Computed values

With MACE-MPA-0 (machine-learned potential), we obtain for Ca3ZnO4 in Pm-3m an elastic Debye temperature of 589.0 K. Calculations on Ga4PAs2Sb in Pmm2 with PET-OMAD-S (machine-learned potential) yield an elastic Debye temperature of 303.9 K. With DFT (PBE), we obtain for LiZr2NiIn in Cmmm an elastic Debye temperature of 300.2 K. With MACE-MPA-0 (machine-learned potential), we obtain for Sn2CSi5 in Cmm2 an elastic Debye temperature of 301.5 K. With AM05, we obtain for YLuO3 in P3m1 an elastic Debye temperature of 342.7 K. Calculations on Mn2FeSb in F-43m with DFT (PBEsol) (remark: doubtful) yield an elastic Debye temperature of 438.9 K. Calculations on CuAu-ordered GaAlN2 with DFT (PBE) yield an elastic Debye temperature of 723.0 K. With DFT (r2SCAN), we obtain for anti-NiAs-type NbN an elastic Debye temperature of 758.1 K. As measured, NbN (hexagonal epsilon-NbN, P63/mmc) has a Debye temperature of 738 K (ceramic, 300 K, from elastic constants, ultrasonic interferometry). With MACE-MPA-0 (machine-learned potential), we obtain for GaAl5PAs5 in Cm an elastic Debye temperature of 369.1 K. Calculations on InGaAlN3 in Cm with PET-OMAD-S+D3(BJ) (machine-learned potential) yield an elastic Debye temperature of 541.1 K. Calculations on CdSb2 in Pna21 with vdW-DF-C09 yield an elastic Debye temperature of 164.5 K. With DFT (PBEsol), we obtain for YInGa2O6 in P-3m1 an elastic Debye temperature of 509.2 K. With DFT (PBEsol), we obtain for Co2SeS in P-6m2 an elastic Debye temperature of 310.2 K. Calculations on Ag2AlGaSe4 in I-4 with DFT-LDA yield an elastic Debye temperature of 224.2 K. Calculations on Ga7P4Sb3 in Cm with PET-MAD-S 1.6 (machine-learned potential) yield an elastic Debye temperature of 330.2 K. Calculations on ZrHfN2 in P4/mmm (on the lattice of ZrTiN2) with DFT (PBE) yield an elastic Debye temperature of 608.5 K. With DFT (PBE), we obtain for L10 PdZn in P4/mmm an elastic Debye temperature of 310.8 K. With DFT (PBEsol), we obtain for BiInS3 in R3c an elastic Debye temperature of 193.1 K. Calculations on ZnSnO3 in R32 with DFT (PBEsol) yield an elastic Debye temperature of 430.1 K. Calculations on Al4P2AsSb in Cm (on the lattice of Ga4P2AsSb) with DFT (PBEsol) yield an elastic Debye temperature of 399.0 K. With DFT (PBEsol), we obtain for SiSn in P63/mmc an elastic Debye temperature of 254.0 K. With DFT (PBEsol), we obtain for NbRuSi in F-43m an elastic Debye temperature of 359.8 K. With PBE+D3(BJ), we obtain for PtSn2 in P-3m1 an elastic Debye temperature of 169.2 K. Calculations on Ga4As3Sb in Amm2 with PET-OMat-S (machine-learned potential) yield an elastic Debye temperature of 290.7 K.